DFT results

With r2SCAN+rVV10, we obtain for Cu3TiTe4 in P-43m a volume of 25.1 Å³/atom.
Calculations on Mg4VO5 in I4/m with r²SCAN yield a volume of 9.5 Å³/atom.
With r²SCAN, we obtain for BaAu10Pb in I41/amd a volume of 21.1 Å³/atom.
With r²SCAN, we obtain for Ti$_{5}$Se$_{4}$ in No. 87 a volume of 18.5 Å³/atom.
Calculations on T′-La2PdO4 in I4/mmm with r²SCAN yield a volume of 14.9 Å³/atom. In experiments on La2PdO4 (I4/mmm), the volume is 14.82 Å³/atom (diffraction).
Calculations on CsMg$_{4}$P$_{3}$ in No. 123 with HSE yield a volume of 25.2 Å³/atom.
With GGA-PBEsol, we obtain for Ir2NbAl in Fm-3m a volume of 15.0 Å³/atom.
Calculations on Ca$_{3}$Al$_{2}$Ge$_{3}$O$_{12}$ garnet with r2SCANh yield a volume of 11.0 Å³/atom.
Calculations on Ru$_{5}$Rh$_{3}$ in No. 25 with r2SCAN+rVV10 yield a volume of 13.5 Å³/atom.
Calculations on ScAsS in No. 11 with r²SCAN yield a volume of 18.2 Å³/atom.
Calculations on sulvanite-type Cu3VTe4 in P-43m with r2SCAN+rVV10 yield a volume of 25.1 Å³/atom.
Calculations on CaCd2O3 in Immm with r²SCAN yield a volume of 13.2 Å³/atom.
Calculations on WTeSe in No. 164 with r2SCAN+D4 yield a volume of 23.3 Å³/atom.
Calculations on NaBi$_{2}$FeO$_{6}$ in No. 146 with r2SCAN+U yield a volume of 13.0 Å³/atom.
With r²SCAN, we obtain for LiSn$_{4}$Se$_{8}$ in No. 216 a volume of 26.3 Å³/atom.
With r2SCAN+U, we obtain for ε-FeO(OH) a volume of 8.3 Å³/atom. As measured, it has a volume of 8.19 Å³/atom (diffraction).
Calculations on TbFe2Ge2 in I4/mmm with r²SCAN yield a volume of 16.7 Å³/atom.
Calculations on Chevrel-phase NdMo$_{6}$Se$_{8}$ with r2SCAN+rVV10 yield a volume of 20.6 Å³/atom.
Calculations on ZnInPS in R3m with HSE06+D3 yield a volume of 22.2 Å³/atom.
Calculations on ZrRh in No. 62 with r²SCAN yield a volume of 18.1 Å³/atom. Measurements on ZrRh (Pnma) find a volume of 19.66 Å³/atom (diffraction).
With r²SCAN, we obtain for NbCoAs in Pnma a volume of 13.9 Å³/atom.
With r²SCAN, we obtain for MgHfPt2 in Fm-3m a volume of 17.0 Å³/atom.
With r2SCAN+rVV10, we obtain for MgPd$_{2}$ in No. 63 a volume of 15.2 Å³/atom.
With r2SCAN+rVV10, we obtain for Cd$_{2}$SnSiAs$_{4}$ in No. 82 a volume of 25.7 Å³/atom.